Simulation summary

formula	space group	case	functional	remark	result	measured
MnHgSSe	R3m, rhombohedral	-	PET-OMat-S (machine-learned potential)	not the ground state	wavenumber of the lowest-lying optical phonon at the Brillouin zone centre (negative if imaginary) 28.54 cm^-1	-
Sc2PdIn	F-43m, cubic	-	DFT (r2SCAN)	-	cell volume per atom 19.4 Å³/atom	-
PtPdGa2	P4/mmm, tetragonal	-	DFT (PBEsol)	-	cell volume per atom 14.6 Å³/atom	-
MoIrGe2	P21, monoclinic	-	DFT (r2SCAN)	-	a-axis lattice constant 4.935 Å; lattice constant b 4.843 Å; c lattice constant 5.086 Å; crystallographic density D_x 11.84 g/cm^3; mean distance to the closest neighbouring atom 2.475 Å; lattice angle β of the conventional cell 90.06 °	-
Fe3CoB2	Fmm2, orthorhombic	(010) in-plane biaxial strain of -1.6%	PET-OMat-S (machine-learned potential)	-	cell volume per atom 8.8 Å³/atom	-
Pb2V2Te5	P-3m1, trigonal	-	r2SCAN+rVV10	-	average DOS within approximately ±0.2 eV of the Fermi level 0.581 states/eV per atom; electron spin polarization in an energy window around E_F 86.08 %; maximum local spin moment 2.296 μB	-
Co8Si3Ge	Pm	no spin	DFT (r2SCAN)	-	calculated VBM–CBM gap 0.00 eV	-
BN	-	2D sheet, biaxial strain ε_∥ = +3%	DFT-LDA	-	electron affinity (EA) 1.88 eV	-
HfZrSn2Te8	-	sheet, +0.75% biaxial strain in its plane	DFT (r2SCAN)	-	electron work function 5.29 eV	-
WS2	-	2D sheet, biaxial strain ε_∥ = +2.4%	DFT (PBE)	-	electron affinity (EA) 4.21 eV	-
BaCuGaH6	F-43m, cubic	-	DFT (PBE)	-	average DOS within approximately ±0.2 eV of the Fermi level 0.125 states/eV per atom	-
NaCl-type LaSb	-	-	DFT (PBE)	-	average DOS within approximately ±0.2 eV of the Fermi level 0.134 states/eV per atom; VRH shear modulus G 30.31 GPa; E_VRH 76.48 GPa; elastic stiffness c11 130.4 GPa; elastic stiffness c12 14.97 GPa; elastic stiffness c44 19.10 GPa	-
ordered Ni2Ge0.5Si0.5	Pmn21, orthorhombic	uniaxial [010] strain of -1%	DFT (PBE)	-	calculated VBM–CBM gap 0.00 eV	-
MnFeCo	I4mm, tetragonal	+3.38% shear deformation between [100] and [001]	DFT (PBEsol)	doubtful	average DOS within approximately ±0.2 eV of the Fermi level 1.489 states/eV per atom; Fermi-surface average of v_F 2.543 10⁵ m/s; electron spin polarization in an energy window around E_F -26.38 %; maximum local spin moment 1.778 μB	-
ScPb2NbO6	Amm2, orthorhombic	(001) in-plane biaxial strain of -1.5%	DFT (r2SCAN)	-	a-axis lattice constant 7.942 Å; lattice constant b 5.754 Å; c lattice constant 6.018 Å; crystallographic density D_x 7.829 g/cm^3; mean distance to the closest neighbouring atom 2.030 Å; distance from oxygen to the closest atom in its first coordination shell 1.856 Å	-
ordered In0.25Ga0.75As0.5Sb0.5	Amm2, orthorhombic	(010) in-plane biaxial strain of +1.5%	hybrid DFT (HSE06)	doubtful: the step to a band edge, which was taken from another method's bands, may not hold here	calculated VBM–CBM gap 0.00 eV	-
hexagonal GdH3O3	-	-	MACE-MPA-0 (machine-learned potential)	-	cell volume per atom 9.2 Å³/atom	volume = 9.00 Å³/atom (diffraction)
TaNbCN	P3m1, trigonal	-	DFT (PBEsol)	-	cell volume per atom 10.9 Å³/atom	-
SmV4P2	P42/mnm, tetragonal	-	DFT (PBE)	-	a-axis lattice constant 7.938 Å; c lattice constant 3.407 Å	-
Nb5V2C3N4	Imm2, orthorhombic	(001) in-plane biaxial strain of +1.2%	DFT (PBEsol)	-	cell volume per atom 10.3 Å³/atom	-
Y4Sb2S3	P-43m, cubic	-	r2SCANh	-	calculated smallest direct gap 0.589 eV	-
AgCuAl	P3m1	-	DFT (PBEsol)	-	Debye temperature Θ_D from the average sound velocity 311.7 K	-
Zn5SSe4	R3m	+1% biaxial strain in the (0001) plane	WC	-	electron effective mass m* 0.11 m_e	-
CaF2-type PtGa2	-	-	DFT (PBE)	-	crystallographic density D_x 10.21 g/cm^3; mean distance to the closest neighbouring atom 2.604 Å; a-axis lattice constant 6.015 Å; average distance from the Pt site to its 8 nearest neighbors 2.604 Å	a = 5.92 Å (fluorite, 298 K)
Na6Cl5Br	Cmmm	-	DFT (PBE)	-	a-axis lattice constant 5.751 Å; lattice constant b 17.22 Å; c lattice constant 5.747 Å; crystallographic density D_x 2.305 g/cm^3; mean distance to the closest neighbouring atom 2.838 Å; distance from sodium to the closest atom in its first coordination shell 2.788 Å	-
Re2Se3Te	P3m1	-	PBE+D3(BJ)	-	heat of formation -0.01 eV per atom	-
ordered In0.75Ga0.25Se0.75S0.25	P3m1, trigonal	-	GLLB-SC	-	hole effective mass (harmonic mean over directions) 0.240 m_e	-
LiGaSe2	R3m, rhombohedral	Pm ordered phase, 50% dissimilar pairs	SevenNet-l3i5 (machine-learned potential)	-	relative energy vs. R3m ordering -0.001 meV per atom	-
ordered MnSe0.5Te0.5	P-6m2, hexagonal	-	DFT (PBEsol)	-	cell volume per atom 19.5 Å³/atom	-
SbBN2	Pmmn	-	DFT (PBE)	-	cell volume per atom 12.2 Å³/atom	-
Ta4CN	P312, trigonal	(11-20) in-plane biaxial strain of -0.8%	DFT (PBEsol)	-	strain along the (11-20) plane normal 0.684 %	-
PTaO4	Cmmm, orthorhombic	-	MACE-MPA-0+D3(BJ) (machine-learned potential)	without LO-TO splitting	highest Γ-point phonon frequency 622 cm^-1	-